First-principles data

Task: estimate the PET-OMAD-S (machine-learned potential) result for Sn3Si2C3 in Amm2 (remark: without LO-TO splitting).
Answer: maximum zone-center phonon frequency (no LO-TO splitting) 1077 cm^-1

Q: What does PBEsol give for CoZnSe2 in Cm?
A: The average volume per atom is 20.7 Å^3/atom.

Task: estimate the vdW-DF-C09 result for cubic barium titanium oxide (+0.5% strain applied along the [110] axis).
Answer: average volume per atom 12.7 Å^3/atom
In experiments on unstrained BaTiO3 (Pm-3m), the volume is 13.61 Å³/atom (diffraction).

Task: estimate the LDA result for VSn<sub>3</sub>S<sub>8</sub> in P2/m (-0.75% strain applied along the [100] axis).
Answer: net spin moment 0.06 μB per atom